r2SCAN gives tetragonal InAu2Ti3 in P4/mmm, no. 123 (pressurized to 4 GPa) a density of states within about 0.2 eV of the Fermi energy of 0.680 states/eV per atom and a spin polarisation near the Fermi level of 14.55 %.
vdW-DF-cx predicts that Re3S3Se2Te in Cm has a density of states within about 0.2 eV of the Fermi energy of 0.366 states/eV per atom.
LDA predicts that rhombohedral CrAs2Se6 in R3, no. 146 (using the CrP2Se6 cell parameters) has a density of states within about 0.2 eV of the Fermi energy of 0.654 states/eV per atom, a spin polarisation near the Fermi level of 52.48 % and a max. atomic spin moment ms of 2.732 Bohr magnetons.
HSE12s gives cubic IrAg2Br6 in Fm-3m, no. 225 a density of states within about 0.2 eV of the Fermi energy of 0.765 states/eV per atom.
LDA (VWN) predicts that orthorhombic GaFe3N in Cmcm, no. 63 ((001)-plane biaxial strain: +1.5%) has a density of states within about 0.2 eV of the Fermi energy of 0.921 states/eV per atom, a spin polarisation near the Fermi level of -53.77 % and a max. atomic spin moment ms of 1.737 Bohr magnetons.
PBEsol gives hexagonal Zn3Pt2La in P6/mmm, no. 191 (remark: doubtful) a density of states within about 0.2 eV of the Fermi energy of 0.430 states/eV per atom.
PBEsol+SOC predicts that hexagonal Ni7Ge in P-6m2, no. 187 has a density of states within about 0.2 eV of the Fermi energy of 1.548 states/eV per atom, a max. atomic spin moment ms of 0.526 Bohr magnetons and a magnitude of the largest atomic orbital magnetic moment of 0.058 Bohr magnetons.
PBEsol predicts that SrCuSb in P4/nmm (on the lattice of SrCuBi) has a density of states within about 0.2 eV of the Fermi energy of 0.145 states/eV per atom, a Poisson's ratio (Voigt–Reuss–Hill average) of 0.236, a longitudinal wave velocity of the polycrystalline aggregate of 3.445 km s⁻¹, a transverse acoustic velocity vT in polycrystalline form of 2.024 km s⁻¹ and a Debye temperature from elastic constants of 224.5 K. In experiments on unstrained SrCuSb (P63/mmc), the longitudinal speed of sound is 4.237 km/s (polycrystal, 295 K, ultrasonic pulse), the transverse speed of sound is 2.5 km/s (polycrystal, 295 K, ultrasonic pulse) and the Debye temperature is 279 K (polycrystal, from elastic constants, from room-temperature ultrasonic sound velocities).
r2SCAN gives Y2Re2CSi2 in C2/m a density of states within about 0.2 eV of the Fermi energy of 0.518 states/eV per atom.
HSE06 predicts that La3Cu2Sn4 in C2/m has a density of states within about 0.2 eV of the Fermi energy of 0.314 states/eV per atom.
r2SCAN predicts that rhombohedral Ga5N4Sb in R3m, no. 160 has a density of states within about 0.2 eV of the Fermi energy of 0.103 states/eV per atom.
r2SCAN predicts that monoclinic Fe2ZrYCGe2 in Cm, no. 8 has a density of states within about 0.2 eV of the Fermi energy of 0.471 states/eV per atom.
PBEsol gives PtCo4 in I4/m a density of states within about 0.2 eV of the Fermi energy of 1.099 states/eV per atom, a spin polarisation near the Fermi level of -68.57 %, a max. atomic spin moment ms of 1.664 Bohr magnetons, a MAE (positive for easy axis) of 0.099 meV per atom, a Ku of 1.384 MJ/m³ and an orbital magnetic moment μL of the most magnetic species of 0.067 Bohr magnetons.
r2SCAN gives tetragonal Ni2YbAs2 in I4/mmm, no. 139 ((100)-plane biaxial strain: +1%) (remark: doubtful: the average over energy may be far from the value at the Fermi level itself, and can even change the other way) a density of states within about 0.2 eV of the Fermi energy of 0.865 states/eV per atom.
N12 predicts that ReAu3Cu in C2/c (-3% biaxial strain in the (100) plane) (remark: doubtful: the cells may differ in a second way, such as a distortion that only some of them made, so their differences needn't come from the stated change) has a density of states within about 0.2 eV of the Fermi energy of 1.022 states/eV per atom, a spin polarisation near the Fermi level of -2.32 % and a max. atomic spin moment ms of 0.193 Bohr magnetons.
HSEsol gives tetragonal TiBaP2 in P4/nmm, no. 129 a density of states within about 0.2 eV of the Fermi energy of 0.064 states/eV per atom.
HSE06 gives Fe2WCSn in P4/mmm a density of states within about 0.2 eV of the Fermi energy of 0.265 states/eV per atom, a spin polarisation near the Fermi level of -71.26 %, a Voigt–Reuss–Hill shear modulus of 102.4 GPa, a Hill-averaged Young's modulus of 252.0 GPa, an elastic stiffness coefficient c11 of 302.7 GPa and an elastic stiffness coefficient c12 of 98.65 GPa.
r2SCAN gives hexagonal Ga3CoSc3Ge2 in P-62m, no. 189 a density of states within about 0.2 eV of the Fermi energy of 0.284 states/eV per atom.
HSE12 predicts that cubic CuPt7 in Fm-3m, no. 225 has a density of states within about 0.2 eV of the Fermi energy of 0.599 states/eV per atom.
PBEsol+D3(BJ) predicts that hexagonal GaSe (gallium selenide) in P6_3/mmc, no. 194 has a density of states within about 0.2 eV of the Fermi energy of 0.387 states/eV per atom, a ⟨vF⟩ of 6.797 10⁵ m/s and an E − E(I4/mmm) of 142.1 meV per atom.
HSE12s gives orthorhombic Cu2Fe3Pt3 in Cmmm, no. 65 a density of states within about 0.2 eV of the Fermi energy of 0.306 states/eV per atom, a spin polarisation near the Fermi level of -43.86 % and a max. atomic spin moment ms of 3.652 Bohr magnetons.
PBEsol predicts that monoclinic Mn2NbS6 in C2/m, no. 12 has a density of states within about 0.2 eV of the Fermi energy of 0.381 states/eV per atom, a spin polarisation near the Fermi level of -72.14 % and a max. atomic spin moment ms of 2.907 Bohr magnetons.
OFR2 predicts that tetragonal AlCu4Y5 in P4/mmm, no. 123 (using the Sc5Cu4Al cell parameters) has a density of states within about 0.2 eV of the Fermi energy of 0.489 states/eV per atom.
HSE06+D3(BJ) gives monoclinic TaBiTe4 in C2/m, no. 12 a density of states within about 0.2 eV of the Fermi energy of 0.189 states/eV per atom.
LDA predicts that NaCl-type indium arsenide (using the InP cell parameters) has a density of states within about 0.2 eV of the Fermi energy of 0.507 states/eV per atom, a ⟨vF⟩ of 9.117 10⁵ m/s, a Voigt–Reuss–Hill shear modulus of 42.24 GPa, a Hill-averaged Young's modulus of 113.6 GPa, an elastic stiffness coefficient c11 of 259.0 GPa and an elastic stiffness coefficient c12 of 52.83 GPa. Experimentally, unstrained InAs (F-43m) has a shear modulus of 28 GPa and a Young's modulus of 76 GPa (polycrystal).
r2SCAN predicts that rhombohedral ZnCo3Ca2 in R-3m, no. 166 (using the Ca2Rh3Zn cell parameters) has a density of states within about 0.2 eV of the Fermi energy of 0.522 states/eV per atom, a spin polarisation near the Fermi level of -25.35 % and a max. atomic spin moment ms of 1.615 Bohr magnetons.
PBEsol predicts that In3GaAs4 in I4/mmm (at 1.5 GPa) has a density of states within about 0.2 eV of the Fermi energy of 0.531 states/eV per atom.
v2-sregTM predicts that trigonal SnZrSe2Te2 in P-3m1, no. 164 ((0001)-plane biaxial strain: -1.5%) has a density of states within about 0.2 eV of the Fermi energy of 0.287 states/eV per atom.
r2SCAN gives VO2 in Pnnm (on the lattice of MnO2) (remark: doubtful) a density of states within about 0.2 eV of the Fermi energy of 0.476 states/eV per atom, a spin polarisation near the Fermi level of 100 % and a max. atomic spin moment ms of 1.092 Bohr magnetons.
HISS predicts that monoclinic CuNi3Co3 in Cm, no. 8 has a density of states within about 0.2 eV of the Fermi energy of 0.265 states/eV per atom, a spin polarisation near the Fermi level of -21.50 % and a max. atomic spin moment ms of 2.151 Bohr magnetons.
LDA predicts that cubic AlAuPdHf in F-43m, no. 216 has a density of states within about 0.2 eV of the Fermi energy of 0.434 states/eV per atom and a ⟨vF⟩ of 6.067 10⁵ m/s.
revTPSS predicts that tetragonal Mo5Ta2Ti in I4/mmm, no. 139 (uniaxially strained by +1.6% along [110]) has a density of states within about 0.2 eV of the Fermi energy of 0.787 states/eV per atom.